Ta$_{2}$CoAl$_{3}$ (R$\bar{3}$m) by EAM (force field) (remark: doubtful: it relaxed to a cell whose proportions differ from the given one's by over 8%) → shear modulus (Hill average) 36.53 GPa, Young's modulus (Hill average) 99.97 GPa, elastic constant C11 169.3 GPa, elastic constant C12 99.47 GPa, elastic constant C13 100.8 GPa, elastic constant C33 201.1 GPa
Cu$_{2}$CdSiSe$_{4}$ (Pmn2$_{1}$), strained +4.5% in shear between [100] and [001] by HSE06 → mean distance to the nearest neighbour 2.370 Å, shortest distance from Cu to its first shell of neighbours 2.422 Å, longest distance from Cu to its first shell of neighbours 2.477 Å
CdSiF6 (R-3), -2% biaxial strain in the (10-10) plane by HSE06 → computed smallest direct gap 7.698 eV, energy relative to the unstrained cell 2.021 meV/atom, mean in-plane stress, positive in tension -1.226 GPa
D019 Ni$_{3}$In, -0.8% [1$\bar{1}$00] uniaxial strain by r2SCAN+rVV10 → volume 12.5 Å³/atom
InAsSb$_{2}$Se$_{2}$Te$_{4}$ (Pm) by r2SCAN+D3(BJ) → density 6.311 g/cm³, mean distance to the nearest neighbour 2.855 Å, lattice constant a 7.107 Å, lattice constant b 4.126 Å, lattice constant c 10.15 Å, β of the conventional cell 103.1 °
chalcopyrite CuGaSe$_{2}$ by PBEsol → volume 21.5 Å³/atom; vs expt.: volume = 21.76 Å³/atom (293 K, diffraction)
wurtzite BP, -3% biaxial strain parallel to (0001), zero out-of-plane strain by GFN1-xTB (tight binding) → energy relative to the unstrained cell 31.74 meV/atom, mean in-plane stress, positive in tension -15.12 GPa
ordered Sc$_{0.5}$In$_{0.5}$N (P3m1), at 8 GPa by PBEsol → volume 13.9 Å³/atom
ordered SrBr$_{0.75}$Cl$_{1.25}$ (Pm) by PET-OMAD-S+D3(BJ) (machine-learned potential) → volume 29.4 Å³/atom
MnNi$_{3}$Ga$_{2}$ (P$\bar{3}$m1) by PBEsol → computed band gap 0.00 eV
BaZnAl$_{3}$ (I4mm) by HSE06 (remark: without LO-TO splitting) → highest zone-center phonon frequency 302 cm-1
RhCu$_{2}$In (P4/mmm) by r2SCAN → density of states within about 0.2 eV of the Fermi level 0.234 states/eV per atom, mean Fermi velocity 6.905 10⁵ m/s, Drude plasma energy (mean over directions) 4.806 eV, Drude plasma energy (in the basal plane) 5.242 eV, Drude plasma energy (along c) 3.786 eV, resistivity times mean free path, ρλ (mean over directions) 16.53 10⁻¹⁶ Ω m²
SrZnOTe (P6$_{3}$mc) by PBEsol (remark: without LO-TO splitting) → highest zone-center phonon frequency 570 cm-1
Fe4HfSi3 (P4/mmm) by SevenNet-0 (machine-learned potential) → formation energy -0.52 eV/atom
La$_{2}$CoIrGe$_{2}$ (P$\bar{4}$m2) by HSE06 → computed band gap 0.00 eV
Ge$_{5}$Si$_{2}$C (Cmm2) by PBEsol → volume 18.8 Å³/atom
In$_{2}$Ga$_{3}$P$_{2}$As$_{3}$ (Imm2), +1% (001) biaxial strain by PET-MAD-S 1.6 (machine-learned potential) → energy relative to the unstrained cell 1.517 meV/atom, mean in-plane stress, positive in tension 0.971 GPa
WCo$_{3}$In$_{2}$ (P4/mmm) by HSE06 → lowest optical phonon at the zone centre (negative if imaginary) 81.11 cm⁻¹
BiSbO4 (Cmc21) by r2SCAN → mean electron effective mass 1.61 m_e
SiC (Cmmm), at 9 GPa by r2SCAN+D3(BJ) → longest distance from C to its first shell of neighbours 1.363 Å, change in volume -7.273 %
Nb$_{3}$Te$_{2}$ (I4/mmm), -1% (001) biaxial strain by r2SCAN+D3(BJ) → lowest optical phonon at the zone centre (negative if imaginary) 53.23 cm⁻¹
YScAg4 (Cmmm) by SCAN → computed band gap 0.00 eV
TiAg (P-6m2), 1 + 1 superlattice by LDA → density of states within about 0.4 eV of the Fermi level 1.099 states/eV per atom
Cs$_{2}$TlInTe$_{2}$ (Pm), superlattice, 1/1 stacking by HSE06 → computed band gap 1.75 eV
ordered Sn$_{0.25}$Si$_{0.75}$ (Pmmn), -4.5% [010] uniaxial strain by PET-OMat-S (machine-learned potential) → energy relative to the unstrained cell 19.31 meV/atom, uniaxial stress, positive in tension -5.804 GPa
RuWN (Imma) by r2SCAN+SOC → volume 11.7 Å³/atom
CoB (P6$_{3}$/mmc), at the lattice parameters of IrB by AM05 → density of states within about 0.2 eV of the Fermi level 0.326 states/eV per atom, mean Fermi velocity 3.611 10⁵ m/s, largest spin moment on one atom 0.000 μB
Ag$_{3}$Sb (Pmmn), +0.75% (010) biaxial strain by HSE06 → computed band gap 0.00 eV; vs expt.: unstrained Ag3Sb (phase not stated): band gap = 0 eV (metallic, no gap)
HfZrSbN (P-6m2) by LDA → density of states within about 0.2 eV of the Fermi level 0.415 states/eV per atom
ordered GaTe$_{0.125}$Se$_{0.875}$ (P3m1), -0.75% [11$\bar{2}$0] uniaxial strain by r2SCAN+D3(BJ) → mean transverse strain 0.169 %
ZnHg4Te5 (R3m) by r2SCAN → lowest optical phonon at the zone centre (negative if imaginary) 16.79 cm⁻¹, mean lattice thermal conductivity at 300 K 0.917 W/(m K), lattice thermal conductivity across the c axis at 300 K 1.020 W/(m K), mean lattice thermal conductivity at 300 K with a single isotope of each element 0.920 W/(m K)
ordered Ge$_{0.5}$Si$_{0.5}$C (P$\bar{4}$m2), +2% (001) biaxial strain by PBEsol → volume 11.4 Å³/atom